DFT results

[PW91] Ba2PbGeF12 in C2/m, -1.5% uniaxial strain along [010]: volume = 16 Å³/atom
[PBEsol] ordered Zr0.2Ti0.8N in I4/m, +1% biaxial strain in the (001) plane: N(E) within ~0.2 eV of E_F = 0.422 states/eV per atom, strain energy = 3.981 meV atom⁻¹, average of the two in-plane principal stresses (tension taken as positive) = 6.395 GPa
[HSE06@PBE] Zr3Ge3N8 in R3, +2% biaxial strain in the (0001) plane, other dimensions held: theoretical bandgap energy = 3.1 eV
[PBE] Cd6S2Se3Te in P3m1: volume = 30 Å³/atom
[revPBE+D3(BJ)] LiF2H in R-3m: theoretical minimum direct energy gap = 8.624 eV
[PBEsol] ordered AlSb0.25As0.75 in P-43m: electron band mass = 0.15 m0
[PET-MAD-S 1.6+D3(BJ) (machine-learned potential)] KAgTe in P4/nmm: K_0 = 29 GPa
[PBEsol] Be3ZnO4 in Amm2 (remark: doubtful: it includes the strain energy of another functional's geometry): formation energy from the elements = -2.3 eV atom⁻¹
[revPBE] PbCdSTe in Pmm2: mean Fermi velocity ⟨v_F⟩ = 5.821 10⁵ m/s
[PBEsol] D022 VNi3, +0.5% uniaxial strain along [001]: volume = 11 Å³/atom; vs measured: unstrained VNi3 (I4/mmm): volume = 11.14 Å³/atom (diffraction)
[rev-vdW-DF2] Ti2Si3C5 in R3m: density = 3.480 g cm⁻³, mean nearest-neighbor separation = 1.813 angstrom, cell length a = 2.981 angstrom, unit-cell parameter c = 44.66 angstrom, mean first-shell distance at the Ti site = 1.969 angstrom
[PBE] perite (PbBiO2Cl), +2.25% shear strain between [010] and [001]: mean nearest-neighbor separation = 2.495 angstrom, shortest Bi nearest-neighbour distance = 2.244 angstrom, maximum first-shell Bi–neighbour separation r_max = 2.250 angstrom
[PBE] ordered InGa0.5Al0.5S3 in P-6m2: volume = 22 Å³/atom
[TPSS] Y2CdP2Br2 in R3m: direction-averaged hole mass m_h (harmonic mean) = 1.605 m0
[MACE-MPA-0 (machine-learned potential)] Fe6CoNi5 in P4/mmm, +3% biaxial strain in the (001) plane, other dimensions held: strain energy = 21.11 meV atom⁻¹, average of the two in-plane principal stresses (tension taken as positive) = 9.120 GPa
[PBE] ordered InSe0.75S0.25, 2D sheet, +1% biaxial strain in its plane: theoretical bandgap energy = 1.3 eV